First-principles data

A-type Y2O3 (P-3m1) / WC / V/N 13 Å3/atom; vs experiment: Y2O3 (Ia-3): volume = 14.91 Å³/atom (diffraction)
rhombohedral RbSbF6 (R-3) / r2SCAN / V/N 16 Å3/atom
orthorhombic BaSi (Cmcm) / PET-OMAD-S (machine-learned potential) / V/N 30 Å3/atom; vs experiment: volume = 30.97 Å³/atom (diffraction)
rhombohedral AlSb (R-3m) / optB88-vdW / V/N 26 Å3/atom; vs experiment: AlSb (F-43m): volume = 28.86 Å³/atom (diffraction)